Simulation summary

* Nb$_{3}$W$_{3}$Al$_{2}$ (R32, rhombohedral): GGA-PBEsol density 11.44 g/cm3, average nearest-neighbour interatomic distance 2.593 Å, a-axis lattice constant 7.145 Å, lattice constant c 8.710 Å, ⟨d⟩ from the Nb site to its 14 NNs 2.935 Å
* SrAl$_{2}$Ga$_{2}$ (P-3m1, trigonal): GGA-PBEsol density 3.976 g/cm3, average nearest-neighbour interatomic distance 2.716 Å, a-axis lattice constant 4.195 Å, lattice constant c 7.701 Å, ⟨d⟩ from the Ga site to its 4 NNs 2.607 Å
* BaMg$_{2}$Sb$_{2}$ (P-3m1, trigonal): GGA-PBEsol density 4.507 g/cm3, average nearest-neighbour interatomic distance 3.008 Å, a-axis lattice constant 4.761 Å, lattice constant c 8.059 Å, ⟨d⟩ from the Ba site to its 6 NNs 3.479 Å; vs measured: density 4.47 g/cm³ (Al2CaSi2 type, X-ray density), a = 4.768, c = 8.129 Å (polycrystal, powder X-ray diffraction)
* TiNb$_{2}$CN$_{2}$ (P-6m2, hexagonal): GGA-PBEsol density 7.211 g/cm3, average nearest-neighbour interatomic distance 2.187 Å, a-axis lattice constant 2.950 Å, lattice constant c 8.364 Å, ⟨d⟩ from the Nb site to its 6 NNs 2.223 Å
* HfTi2NbN4 (P-6m2): GGA-PBEsol density 8.661 g/cm3, average nearest-neighbour interatomic distance 2.150 Å, a-axis lattice constant 2.985 Å, lattice constant c 10.51 Å, ⟨d⟩ from the Ti site to its 6 NNs 2.144 Å
* Hf$_{2}$TiC$_{2}$N (P-3m1, trigonal): GGA-PBEsol density 10.90 g/cm3, average nearest-neighbour interatomic distance 2.228 Å, a-axis lattice constant 3.175 Å, lattice constant c 7.730 Å, ⟨d⟩ from the Ti site to its 6 NNs 2.208 Å
* TaAl (P-3m1): GGA-PBEsol density 10.19 g/cm3, average nearest-neighbour interatomic distance 2.812 Å, a-axis lattice constant 2.899 Å, lattice constant c 9.311 Å, ⟨d⟩ from the Ta site to its 12 NNs 2.911 Å
* Sc$_{2}$GaN$_{3}$ (P-3m1, trigonal): GGA-PBEsol density 5.267 g/cm3, average nearest-neighbour interatomic distance 2.185 Å, a-axis lattice constant 3.128 Å, lattice constant c 7.503 Å, ⟨d⟩ from the Ga site to its 6 NNs 2.157 Å
* Ti2Cd (I4/mmm): GGA-PBEsol density 6.542 g/cm3, average nearest-neighbour interatomic distance 2.799 Å, a-axis lattice constant 2.820 Å, lattice constant c 13.29 Å, ⟨d⟩ from the Cd site to its 8 NNs 2.950 Å; vs measured: a = 2.865 Å (C11b)
* V$_{3}$MoAl$_{2}$N$_{2}$ (P3m1, trigonal): GGA-PBEsol density 5.866 g/cm3, average nearest-neighbour interatomic distance 2.181 Å, a-axis lattice constant 2.851 Å, lattice constant c 13.30 Å, ⟨d⟩ from the V site to its 3 NNs 1.987 Å
* potassium azide (R-3m, rhombohedral): r²SCAN density 1.662 g/cm3, average nearest-neighbour interatomic distance 1.597 Å, a-axis lattice constant 4.153 Å, lattice constant c 16.28 Å, ⟨d⟩ from the K site to its 6 NNs 2.845 Å; vs measured: KN3 (body-centred tetragonal, I4/mcm): density 2.04 g/cm³
* rock-salt zirconium(III) nitride (Fm-3m, cubic): GGA-PBEsol density 7.397 g/cm3, average nearest-neighbour interatomic distance 2.277 Å, a-axis lattice constant 4.555 Å, ⟨d⟩ from the N site to its 6 NNs 2.277 Å; vs measured: density 7.3 g/cm³ (rocksalt, X-ray density), a = 4.62 Å (NaCl type (B1))